r²SCAN predicts that TaNb2P3 (Cm) has a formation energy of -1.08 eV atom⁻¹.
PBE+D3(BJ) gives a sheet of ZnCl2 (-2% biaxial strain in its plane) an EA of 3.03 eV.
PET-MAD-S 1.6 (machine-learned potential) predicts that GeSi7 (Amm2) has an average volume per atom of 20.4 Å³ per atom.
GGA-PBEsol predicts that HfZrGe2O8 (Cm) (same cell size and shape as HfZrTi2O8) has a calculated E_gap of 2.62 eV.
LAK predicts that an ultrathin sheet of InScSTe2 (in-plane εxx = εyy = -1%) (remark: doubtful) has an EA of 4.58 eV.
GGA-PBEsol predicts that LaMnAu2 (P4/mmm) (ε_biax = +1% in the (001) plane) has a unit-cell parameter a of 3.365 Å, a c lattice constant of 7.152 Å, a crystallographic density Dx of 12.05 g/cm3, a mean NN distance of 2.882 Å, a shortest center-to-vertex distance in the Mn coordination polyhedron of 2.773 Å and a first-shell Mn bond distance (max.) of 2.773 Å.
GGA-PBEsol gives Sr2SeSO2 (Cc) (ε_biax = +1% in the (001) plane) an E(ε) − E(0) of 1.188 meV per atom and a ⟨σ∥⟩ (tension positive) of 0.994 GPa.
r²SCAN predicts that Cd2MnOF4 (Cmcm) has a magnetic moment per atom of 0.62 Bohr magnetons per atom.
GGA-PBEsol predicts that InGa2P3 (P3m1) has a Hill shear modulus of 43.61 GPa, an E_VRH of 110.0 GPa, an elastic constant C11 of 140.3 GPa, an elastic constant C12 of 46.15 GPa and an elastic constant C13 of 39.77 GPa.
LDA (VWN) gives β-triniobium octabromide (ε_biax = +2% in the (0001) plane) (remark: doubtful: the gap is so narrow that the bands may be crossed or inverted) a calculated smallest direct gap of 0.070 eV. In the lab, unstrained Nb3Br8 (layer-dimerized low-temperature phase, R-3m) shows an optical gap of 0.37 eV (single crystal, FTIR transmission spectroscopy).
GGA-PBEsol gives FeB-type titanium monosilicide (Pnma) (uniaxial strain ε = +3% along [100]) an average volume per atom of 14.7 Å³ per atom.
PET-OMat-S (machine-learned potential) predicts that Cd2HgZnS4 (P3m1) (P3m1-ordered, unlike-pair fraction 30%) has an average volume per atom of 24.8 Å³ per atom.
GFN1-xTB (tight binding) predicts that Zr2S3Se (P3m1) (remark: doubtful: it relaxed to a cell whose proportions differ from the given one's by over 8%; without LO-TO splitting) has a top zone-centre optical mode of 330 cm^-1.
GGA-PBEsol gives Fe3Co2 (Fmmm) a first-shell Co bond distance (max.) of 2.414 Å.
r²SCAN gives niobium nitride (I4_1md) a B0 of 332 GPa. In the lab, NbN (hexagonal epsilon, P63/mmc) shows a bulk modulus of 373 GPa (ceramic, 300 K, ultrasonic measurements).
GGA-PBEsol predicts that CoZnAsBr (R3m) (ε_biax = +2.4% in the (0001) plane) has an out-of-plane strain ε⊥ for the (0001) orientation of -1.574 %.
GGA-PBEsol predicts that TaNbCo4 (P-6m2) (remark: doubtful) has a magnetic moment per atom of 0.32 Bohr magnetons per atom.
PET-OMat-S+D3(BJ) (machine-learned potential) predicts that α-cristobalite-like carbon dioxide (P4_12_12) has an average volume per atom of 7.7 Å³ per atom. As measured, CO2 (Pa-3) has a volume of 14.82 Å³/atom (150 K, diffraction).
LDA gives rock-salt sodium fluoride (Fm-3m) a Poisson's ratio (Voigt–Reuss–Hill average) of 0.252, a polycrystalline P-wave velocity of 6.062 km/s, a transverse acoustic velocity vT in polycrystalline form of 3.492 km/s and a Debye temperature (elastic) of 511.4 K. As measured, it has a Poisson's ratio of 0.24 (single crystal, 300 K, isotropic average of handbook single-crystal elastic constants), a longitudinal speed of sound of 5.663 km/s (NaCl structure, polycrystal, derived from elastic constants and density, VRH average), a transverse speed of sound of 3.34 km/s (rock salt, polycrystal) and a Debye temperature of 492 K (from elastic constants at 4.2 K).
PET-OMat-S (machine-learned potential) predicts that manganese selenide (P6_3/mmc) (remark: not the ground state) has a formation energy of -0.38 eV atom⁻¹. Experimentally, MnSe (α, Fm-3m) has a formation enthalpy of -177.9 kJ/mol, or -0.9219 eV/atom (298.15 K, evaluated from high-temperature and solubility data).
LDA predicts that In3AlO6 (R3) (ε_biax = +1.6% in the (0001) plane) has an out-of-plane strain ε⊥ for the (0001) orientation of -1.504 %.
GGA-PBE gives Ho4DyMn2Sb (I4/mcm) an average volume per atom of 25.1 Å³ per atom.
vdW-DF-C09 gives MoV3O8 (Cm) (at 12 GPa) an electronic DOS in a window of about ±0.4 eV centered on the Fermi energy of 0.405 states/eV per atom.
SevenNet-l3i5 (machine-learned potential) predicts that AuCuSnBi (P3m1) (+2% biaxial (11-20) strain at constant perpendicular cell length) has a lowest zone-center optical phonon frequency (negative if imaginary) of 38.89 cm^-1.
GGA-PBE gives ZrTa2Nb3N6 (C2/m) (at 8 GPa) an average volume per atom of 10.7 Å³ per atom.
GGA-PBE predicts that Zr2Mn3Fe9As7 (P-6) has a formation energy of -0.30 eV atom⁻¹.
r²SCAN+rVV10 gives SnSe2 (P63/mmc) an electronic DOS in a window of about ±0.2 eV centered on the Fermi energy of 0.372 states/eV per atom.
rev-vdW-DF2 gives MnCl2 (P-3m1) (remark: not the ground state) a lowest zone-center optical phonon frequency (negative if imaginary) of 138.8 cm^-1.
SevenNet-0 (machine-learned potential) predicts that W2TaSi6 (Fmmm) has a lowest zone-center optical phonon frequency (negative if imaginary) of 77.60 cm^-1.
MACE-MPA-0 (machine-learned potential) predicts that Pd3Ni5Si8 (Pm) has a lowest zone-center optical phonon frequency (negative if imaginary) of 99.69 cm^-1.
rev-vdW-DF2 predicts that Sn2ZrHfO6 (Pmm2) has a calculated smallest direct gap of 2.004 eV.
GGA-PBE predicts that TiVSi2 (Cmmm) has an average volume per atom of 13.8 Å³ per atom.